With revPBE, we obtain for ordered CoCuIn1.5Al1.5 in Pm, No. 6 a V/N of 17.0 A^3/atom.
With r2SCAN+D3(BJ), we obtain for α-BeCl2 in Ibam, No. 72 a V/N of 21.6 A^3/atom. When it is measured, the volume is 22.58 Å³/atom (diffraction).
Calculations on ordered SnS1.5Se0.5 in P21/m, No. 11 with SevenNet-0+D3(BJ) (machine-learned potential) yield a V/N of 23.4 A^3/atom.
Calculations on ordered Sn0.5Ge0.5HfO4 in Imm2, No. 44 with SevenNet-l3i5 (machine-learned potential) yield a V/N of 12.0 A^3/atom.
With r2SCAN+rVV10, we obtain for alpha-Sn in Fd-3m a V/N of 34.9 A^3/atom. Experimentally, it has a volume of 34.19 Å³/atom (diffraction).
Calculations on WMoTe2S2 in P3m1 with rVV10 yield a V/N of 22.1 A^3/atom.
With PBE+D3(BJ), we obtain for Cl2 Zn1 in R-3m, No. 166 a V/N of 21.2 A^3/atom. Experiment gives Cl2 Zn1 (P21/c) a volume of 25.10 Å³/atom (diffraction).
Calculations on Ag2 Au3 in Immm, No. 71 with EAM (force field) yield a V/N of 16.9 A^3/atom.
With PET-OMAD-S (machine-learned potential), we obtain for BNbO4 in I41/amd a V/N of 8.8 A^3/atom. Experiment gives it a volume of 8.81 Å³/atom (diffraction).
With r2SCAN, we obtain for ordered Al0.25Ga0.75H3 in R-3m, No. 166 a V/N of 12.0 A^3/atom.
Calculations on ordered GaSb0.5P0.5 in P-4m2, No. 115 with PET-MAD-S 1.6 (machine-learned potential) yield a V/N of 24.3 A^3/atom.
Calculations on Al2 N1 P1 in P3m1, No. 156 with PBEsol yield a V/N of 14.9 A^3/atom.
With PBEsol, we obtain for scheelite-type BaWO4 in I41/a a V/N of 16.4 A^3/atom.
Calculations on C1 Ge1 Si2 in P-4m2, No. 115 with MACE-MPA-0 (machine-learned potential) yield a V/N of 14.9 A^3/atom.
With rev-vdW-DF2, we obtain for 1T-CrTe2 a V/N of 25.2 A^3/atom.
Calculations on Ba2 O6 Te1 Zn1 in Fm-3m, No. 225 with revTPSS yield a V/N of 13.7 A^3/atom.